First-principles data

compound  symmetry  functional  E_form [eV per atom]  expt.
LaIrSn₃  No. 31  r2SCAN  -0.6  -
CaMg₄Ag₂  No. 65  r2SCAN  -0.1  -
ScTiRuO₆  No. 163  r2SCAN  -2.6  -
YCo₃Al₂  No. 191  r2SCAN  -0.3  -
RbBeScSe₃  No. 11  r2SCAN+rVV10  -1.5  -
GaAlVF6  P312  r2SCAN+U  -3.0  -
AgGaAl₄  No. 11  r2SCAN  0.0  -
Dy₃Zn₁₁  No. 71  r2SCAN  -0.4  -
CaAc₂IrO₆  No. 14  r2SCAN  -2.8  -
CsCe₂NiS₅  No. 71  r2SCAN  -1.7  -
Cs₂PaI₅F  No. 107  r2SCAN+rVV10  -1.9  -
Cs2GeSiTe4  Fddd  r2SCAN+rVV10  -0.6  -
Ba₆S₅  No. 12  r2SCAN+rVV10  -2.2  -
LaHfSb  I4/mmm  r2SCAN+rVV10  -0.8  -
PuOsGeH₂  No. 63  r2SCAN  -0.5  -
KNiMnS₃  No. 11  r2SCAN  -0.9  -
LaIrPt  No. 187  r2SCAN  -0.9  -
Hf₃GeN₂  No. 194  r2SCAN  -1.4  -
NbNiSb  No. 62  r2SCAN  -0.3  -
SrPt₃In₂  No. 191  r2SCAN  -0.8  -
AgAu5Zn8  I-4  r2SCAN  -0.1  -
potassium hexafluorogermanate  No. 164  r2SCAN  -3.0  formation enthalpy -2603 kJ/mol (at 298 K, by solution calorimetry)
α-FeMoO4  C2/m  r2SCAN+U  -1.8  formation enthalpy -1060.2 kJ/mol (monoclinic, 298 K)
Ti₃Ni₃GeSi₂  No. 189  r2SCAN  -0.8  -
TlBiSnBr₆  No. 102  r2SCAN+rVV10  -0.8  -
GdYFe₂O₆  No. 26  r2SCAN+U  -2.8  -
Ba₃Si₄As₆  No. 11  r2SCAN+rVV10  -0.8  -
Ba₃Au₄In₄  No. 217  r2SCAN  -0.6  -
Ca2YOsO6  P21/c  r2SCAN  -2.7  -
Rb2Ni2TeO6  C2/m  r2SCAN+U  -1.5  -
Rb₄DyU₃S₈  No. 166  r2SCAN+rVV10  -1.9  -
Gd(SH)S  No. 11  r2SCAN  -1.5  -